Computed values

Compound; Symmetry; Case; Theory; Remark; Result; observed
CaAl2S4; Cccm; -; r2SCAN; -; average volume per atom 22.0 Å3/atom; -
L12 Ti3Al; Pm-3m; -; TM; doubtful: it includes the strain energy of another functional's geometry; total energy with respect to the P63/mmc structure 23.95 meV/atom; -
K₂CdBr₂Cl₂; C2/m, no. 12; -; LDA; doubtful: the cell and its end members may not have kept one structure; ΔH_mix relative to K₂CdBr₄ (C2/m) and K₂CdCl₄ (C2/m) 8.745 meV/atom; -
YClBr₂; C2/m, no. 12; +2.25% biaxial strain in (001), no Poisson relaxation; HSE06+D3; -; "theoretical direct band gap 5.455 eV; elastic strain energy 3.784 meV/atom; average in-plane stress (tensile positive) 0.828 GPa"; -
Ag₂CuSi; P4/mmm, no. 123; -; r2SCAN; -; formation energy 0.29 eV atom⁻¹; -
Ti2AlC; R3m; -; optB88-vdW; doubtful: it includes the strain energy of another functional's geometry; formation energy -0.78 eV atom⁻¹; -
La₃SbBi₂; P3̄m1, no. 164; -; LDA; -; average volume per atom 33.8 Å3/atom; -
BaAg2SiSe4; I-42m; +0.5% biaxial strain in the (001) plane; HSE06; -; "theoretical direct band gap 1.957 eV; elastic strain energy 0.290 meV/atom; average in-plane stress (tensile positive) 0.357 GPa"; -
RbLiCdO₂; P3m1, no. 156; -; PBEsol; -; average volume per atom 15.3 Å3/atom; -
ordered Mg₀.₅Zn₀.₅Se; P3m1, no. 156; pressure: 4.5 GPa; r2SCAN; -; "direction-averaged lattice contribution to the thermal conductivity at 300 K 11.75 W/m-K; lattice thermal conductivity perpendicular to the c axis at 300 K 12.70 W/m-K; lattice thermal conductivity κL along c at 300 K 9.848 W/m-K; average lattice thermal conductivity of the isotopically pure crystal at 300 K 12.39 W/m-K"; -
In₂S₃; C2/m, no. 12; biaxially strained by +1% in the (001) plane; PBEsol; -; "elastic strain energy 1.483 meV/atom; average in-plane stress (tensile positive) 1.022 GPa"; -
half-Heusler TiCoSb; F-43m; +1.5% biaxial strain in the (001) plane; AM05; -; directionally averaged hole effective mass (harmonic mean) 0.755 m_0; unstrained TiCoSb (half-Heusler C1b, F-43m): hole mass = 1.9 m_e (single crystal, heavy holes, ARPES)
SSe₂; P4₁2₁2, no. 92; -; PET-OMat-S (machine-learned potential); -; formation energy 0.27 eV atom⁻¹; -
NaYS₂; R3̄m, no. 166; -; PET-OMAD-S (machine-learned potential); -; "direction-averaged lattice contribution to the thermal conductivity at 300 K 4.473 W/m-K; lattice thermal conductivity perpendicular to the c axis at 300 K 5.574 W/m-K; lattice thermal conductivity κL along c at 300 K 2.269 W/m-K; average lattice thermal conductivity of the isotopically pure crystal at 300 K 4.486 W/m-K"; -
V₄NbGe₄; I4/m, no. 87; -; PET-OMat-S (machine-learned potential); -; min. optical phonon freq. at Γ (imag. as negative) -110.8 1/cm; -
CaAgSb; F4̄3m, no. 216; -; r2SCAN; -; formation energy -0.75 eV atom⁻¹; -
KBiSTe; R3m, no. 160; -; GW (G₀W₀@r2SCAN); -; theoretical direct band gap 2.294 eV; -
VCrRu₂; P4/mmm, no. 123; -; PET-OMat-S (machine-learned potential); doubtful: the cell and its end members may not have kept one structure; ΔH_mix relative to VRu (Pm3̄m) and CrRu (Pm3̄m) -21.93 meV/atom; -
Cl; R3̄m, no. 166; -; LDA; -; min. optical phonon freq. at Γ (imag. as negative) -58.45 1/cm; -
Sr₂PdZnN; P4/mmm, no. 123; -; HSE06; -; theoretical band gap 0.00 eV; -
Ga₃Al₂N₄P; Cm, no. 8; -; PBEsol; -; electron band mass 0.19 m_0; -
YZnPS; R3̄m, no. 166; -; rVV10; -; compression modulus 45 GPa; -
Ba₂AlTaO₆; Fm3̄m, no. 225; pressure: 15 GPa; evGW0@PBEsol; -; theoretical band gap 5.66 eV; -
Pt₃Pd₂Cu; P3̄m1, no. 164; -; HISS; -; theoretical band gap 0.00 eV; -